{"compound": "ScGaPAs", "space_group": "R3m", "system": "on the lattice of InGaPAs", "method": "GGA-PBEsol", "calculated smallest direct gap [eV]": 1.125}
{"compound": "CaAl₂Se₄", "space_group": "I4̄, tetragonal", "method": "PET-OMAD-S+D3(BJ) (machine-learned potential)", "lowest optical phonon at the zone centre (negative if imaginary) [cm⁻¹]": 83.33}
{"compound": "hexagonal cadmium selenide", "method": "GGA-PBEsol", "remark": "without LO-TO splitting", "top optical phonon [cm-1]": 185}
{"compound": "tetragonal diplatinum silicide", "system": "+1% biaxial strain in the (001) plane", "method": "MACE-MPA-0 (machine-learned potential)", "remark": "doubtful", "energy relative to the unstrained cell [meV/atom]": 1.980, "mean in-plane stress, positive in tension [GPa]": 2.065}
{"compound": "ScInN₂", "space_group": "R3m, rhombohedral", "method": "GGA-PBEsol", "volume [Å³/atom]": 14.8}
{"compound": "MgLa", "space_group": "Pm3̄m, cubic", "system": "on the lattice of MgY", "method": "r²SCAN", "calculated band gap [eV]": 0.00, "expt.": "unstrained MgLa (Pm-3m): band gap 0 eV (a metal, no gap)"}
{"compound": "body-centered cubic metallic lithium", "method": "GGA-PBE", "density of states within about 0.4 eV of the Fermi level [states/eV per atom]": 0.485, "shear modulus (Hill average) [GPa]": 4.33, "Young's modulus (Hill average) [GPa]": 11.76, "elastic constant C11 [GPa]": 14.94, "elastic constant C12 [GPa]": 13.41, "elastic constant C44 [GPa]": 11.02, "expt.": "shear modulus 4.2 GPa (β (bcc, A2)), Young's modulus 11.5 GPa (bcc), C11 13.4 GPa (single crystal, 298 K), C12 11.44 GPa (bcc, single crystal, 298 K), C44 8.82 GPa (single crystal, 300 K)"}
{"compound": "cubic gallium antimonide", "system": "at 4 GPa", "method": "PET-OMAD-S (machine-learned potential)", "remark": "without LO-TO splitting", "top optical phonon [cm-1]": 235, "expt.": "GaSb (F-43m): highest zone-centre phonon 226 cm⁻¹ (by Raman scattering, on a bulk sample)"}